When WTiO₅ (Pm, no. 6) is calculated with PET-OMat-S (machine-learned potential) (remark: without LO-TO splitting), the highest Γ-point phonon frequency is 889 cm⁻¹.
When Ge₂SbScTe₅ (P3m1, no. 156) (lattice fixed to that of Ge₂SbGaTe₅) is calculated with HSEsol (remark: doubtful: the step to a band edge, which was taken from another method's bands, may not hold here), the theoretical E_g^dir is 0.507 eV.
When La3Tl (Pm-3m) is calculated with DFT-PBEsol, the lattice constant a is 4.969 Å, the density ρ is 8.405 g/cm³, the average distance from each atom to its closest neighbor is 3.514 Å, the shortest La nearest-neighbour distance is 3.514 Å and the distance from lanthanum to the furthest atom in its first coordination sphere is 3.514 Å. In experiments on it, a = 5.06 Å (diffraction).
When Cu4Cl3Br (P3m1) (-1.2% uniaxial strain along [1-100]) is calculated with DFT-PBE, the theoretical VBM–CBM gap is 0.39 eV.
We ran DFT (r2SCAN) on ilmenite-type NaNbO3 (R-3) (remark: doubtful: it includes the strain energy of another functional's geometry) and found that its energy relative to the Pm-3m phase is -24.20 meV per atom.
When Al2PAs (P-4m2) (on the lattice of Ga2PAs) is calculated with DFT-PBE, the theoretical VBM–CBM gap is 1.40 eV.
We ran DFT (r2SCAN) on MoTaHfC₃ (P-3m1, no. 164) (ε_[11-20] = -1.5%, uniaxial) and found that its lattice constant a is 3.173 Å, its cell parameter along the c axis is 15.55 Å, its density ρ is 12.15 g/cm³, its average distance from each atom to its closest neighbor is 2.213 Å, its shortest Ta nearest-neighbour distance is 2.218 Å and its distance from tantalum to the furthest atom in its first coordination sphere is 2.237 Å.
We ran rev-vdW-DF2 on Cd₃SnSe₃Te (P4mm, no. 99) and found that its volume per atom is 25.5 A^3/atom.
We ran DFT-PBEsol on WMoN2 (P3m1) (remark: doubtful: it includes the strain energy of another functional's geometry) and found that its ΔE_f is -0.53 eV atom⁻¹.
We ran DFT-PBE on Pb2ZrTiO6 (Amm2) (-2.25% biaxial strain in the (001) plane) (remark: doubtful) and found that its hole eff. mass (directional harmonic avg.) is 0.640 m₀.
We ran MACE-MPA-0 (machine-learned potential) on MgTiO3 (R-3c) (at 3 GPa) and found that its volume per atom is 10.4 A^3/atom. When MgTiO3 (R-3) at ambient pressure is measured, the volume is 10.26 Å³/atom (diffraction).
We ran DFT-PBE on NiPdRhFe (Pmmm, no. 47) and found that its net magnetic moment μ is 1.24 μB/atom.
When PdPt₅Ge₂Si (Amm2, no. 38) is calculated with rev-vdW-DF2, the volume per atom is 15.4 A^3/atom.
We ran MACE-MPA-0 (machine-learned potential) on ZrNiLi₂O₄ (C2/m, no. 12) and found that its lowest zone-center optical phonon frequency (negative if imaginary) is 124.4 cm⁻¹.
We ran Tersoff (force field) on 3C-SiC (F-43m) (+1% biaxial strain in the (111) plane) and found that its E_strained − E_unstrained is 3.556 meV per atom and its mean biaxial stress (tension positive) is 5.722 GPa.
When Sc2InGaN4 (Pmm2) (+1% biaxial strain in the (001) plane) is calculated with PET-OMAD-S (machine-learned potential), the E_strained − E_unstrained is 2.849 meV per atom and the mean biaxial stress (tension positive) is 4.053 GPa.
When GeSc₄Te₇ (P-3m1, no. 164) is calculated with DFT (LDA) (remark: doubtful: the gap is so narrow that the bands may be inverted), the hole eff. mass (directional harmonic avg.) is 0.360 m₀.
When Sn₂CdO₃ (C2/m, no. 12) (ε_[010] = -1.2%, uniaxial) is calculated with DFT-PBEsol, the hole eff. mass (directional harmonic avg.) is 1.677 m₀.
We ran MACE-MPA-0+D3(BJ) (machine-learned potential) on TiHfSrBaO₆ (F-43m, no. 216) and found that its ΔE_f is -3.48 eV atom⁻¹.
When SnZr₄Hf₃ (Pmm2, no. 25) (ε_[001] = +1.5%, uniaxial) is calculated with DFT-PBE, the volume per atom is 22.9 A^3/atom.
We ran DFT-PBEsol on Mg2SeS (P-4m2) and found that its density ρ is 2.731 g/cm³, its average distance from each atom to its closest neighbor is 2.486 Å, its lattice constant a is 4.098 Å, its cell parameter along the c axis is 5.782 Å and its mean bond length between the Mg site and its 4 nearest neighbours is 2.508 Å.
We ran DFT-PBE on a sheet of CdInAlO4 (remark: doubtful: the gap is so narrow that the bands may be inverted) and found that its electron band mass is 0.20 m₀.
When ordered Sn₀.₅Ge₀.₅O₂ (I-4m2, no. 119) (ε_[001] = -1.2%, uniaxial) is calculated with rigid-ion Morse (force field), the lowest zone-center optical phonon frequency (negative if imaginary) is 191.6 cm⁻¹.
When K2NiF6 (Fm-3m) is calculated with DFT (r2SCAN) (remark: doubtful: it includes the strain energy of another functional's geometry), the ΔE_f is -2.46 eV atom⁻¹. Measurements on it find a formation enthalpy of -1963 kJ/mol (at 298 K, by solution calorimetry).
When Zn₄Te₂SSe (Amm2, no. 38) (at a pressure of 4 GPa) is calculated with TASK, the electron band mass is 0.23 m₀.
We ran DFT-PBE on TiHfSi₂O₈ (I-4m2, no. 119) (lattice fixed to that of HfZrSi₂O₈) (remark: doubtful) and found that its electron band mass is 3.84 m₀.
When WVO₅ (I4mm, no. 107) is calculated with DFT (r2SCAN), the volume per atom is 16.5 A^3/atom.
When AlIn₂N₃ (Imm2, no. 44) is calculated with DFT-PBEsol, the volume per atom is 13.6 A^3/atom.
We ran DFT-PBEsol on AgBPb (P63/mmc) and found that its mean density of states in a window of roughly ±0.2 eV centred on E_F is 0.221 states/eV per atom.
We ran PET-OMat-S+D3(BJ) (machine-learned potential) on HfGeO4 (P-4m2) (at 16 GPa) and found that its volume per atom is 9.8 A^3/atom. Experimentally, HfGeO4 (I41/a) at ambient pressure has a volume of 10.34 Å³/atom (diffraction).
We ran PBE+D3(BJ) on HfSSe (C2/m, no. 12) (remark: without LO-TO splitting) and found that its highest Γ-point phonon frequency is 309 cm⁻¹.
We ran rVV10 on In8WSSe6 (P3m1) and found that its volume per atom is 29.4 A^3/atom.